- LiCu3Al4O8 in C2, -1% biaxial strain in the (010) plane: GGA-PBEsol longest Cu–X distance (X = first-shell neighbor) 1.916 Å, relative change in the (010) interplanar spacing 1.205 %
- In3Ga3Sb2As4 in Pm: MS2 (remark: doubtful) density of electronic states g(E) within roughly 0.4 eV on either side of the Fermi level 0.036 states/eV per atom
- Hf5AlSiC3 in R3m, ε_biax = +2% in the (0001) plane: GGA-PBEsol cell length a 3.322 Å, cell length c 48.60 Å, crystallographic density Dx 10.55 g/cm³, avg. NN distance rNN 2.394 Å, minimum distance from Al to its nearest neighbors 2.983 Å, longest Al–X distance (X = first-shell neighbor) 3.322 Å
- ordered ZnGe0.25Si0.75N2 in P-4, ε_biax = +0.8% in the (110) plane: LDA total energy per atom referenced to zero strain 1.732 meV atom⁻¹, mean in-plane stress σ∥ (positive = tensile) 3.537 GPa
- KNiP3O9 in R3: revTPSS largest atomic spin magnetic moment 1.689 μB
- AgInAsCl in I2_12_12_1: PET-OMat-S (machine-learned potential) mean atomic volume 30.1 Å^3/atom
- Al3P2Sb in Imm2: MACE-MPA-0 (machine-learned potential) G_VRH 37.76 GPa, Hill-averaged Young's modulus 97.86 GPa, ν (Hill average) 0.296, Vickers hardness HV from an empirical formula 5.702 GPa, longitudinal acoustic velocity (polycrystalline average) 6.434 km/s, vt (polycrystal) 3.465 km/s
- ordered ZnS0.5Se0.5 in P3m1: GGA-PBE lowest zone-center optical phonon frequency (negative if imaginary) 59.32 cm⁻¹
- Sn4C3Ge in P3m1, at 4 GPa: rev-vdW-DF2 volumetric strain -4.012 %
- ZnSiO3 in Ibam: rigid-ion Morse (force field) mean atomic volume 14.1 Å^3/atom; vs experiment: ZnSiO3 (C2/c): volume 11.05 Å³/atom (diffraction)
- In2Ga2PAs3 in R3m: LDA heat of formation -0.25 eV/atom
- AgCuAl3 in P2/m: PET-OMat-S (machine-learned potential) heat of formation -0.06 eV/atom
- KAu3O2 in P-3m1, cell parameters taken from RbAu3O2: GGA-PBE (remark: without LO-TO splitting) highest-frequency Γ mode without LO–TO splitting 526 cm⁻¹
- ordered TaSe1.5Te0.5 in P3m1: LDA density of electronic states g(E) within roughly 0.4 eV on either side of the Fermi level 0.582 states/eV per atom
- monoclinic ZrO2: GGA-PBEsol (remark: doubtful) hole effective mass (harmonic mean over directions) 2.502 m₀
- Ba2InTaO6 in P4/mmm: GGA-PBE hole effective mass (harmonic mean over directions) 0.650 m₀
- ordered Si0.5Ge0.5 in Cm, +1.5% uniaxial deformation along [100]: PET-OMat-S (machine-learned potential) total energy per atom referenced to zero strain 2.308 meV atom⁻¹, applied uniaxial stress (σ > 0 for tension) 2.069 GPa
- TiO2 in Fd-3m: r²SCAN (remark: doubtful: it includes the strain energy of another functional's geometry) relative energy E_rel (reference: P3121 structure) -2.65 meV atom⁻¹
- Rb2Cu2Cl3Br3 in Cm: LDA (remark: doubtful; without LO-TO splitting) highest-frequency Γ mode without LO–TO splitting 257 cm⁻¹
- Mg2SbI in R3m: PBE+D3(BJ) effective mass of electrons 0.17 m₀
- Mn in Im-3m: RPBE (remark: not the ground state; doubtful: the cell isn't fully relaxed) density of electronic states g(E) within roughly 0.2 eV on either side of the Fermi level 2.292 states/eV per atom, Fermi-surface average of vF 2.952 10⁵ m/s, G_VRH 47.98 GPa, Hill-averaged Young's modulus 135.1 GPa, elastic constant C11 247.7 GPa, elastic constant C12 241.8 GPa; vs experiment: Mn (I-43m): shear modulus 77 GPa; Mn (α, I-43m): Young's modulus 198 GPa (polycrystal, 298 K, annealed)
- ordered Sn0.5Si0.5O2 in C2, at 3 gigapascals: SevenNet-l3i5 (machine-learned potential) mean atomic volume 16.2 Å^3/atom
- GeTiO3 in P4mm: GGA-PBEsol computed direct band gap 2.592 eV
- SbTaCl8 in Cmmm: optB88-vdW effective mass of electrons 0.57 m₀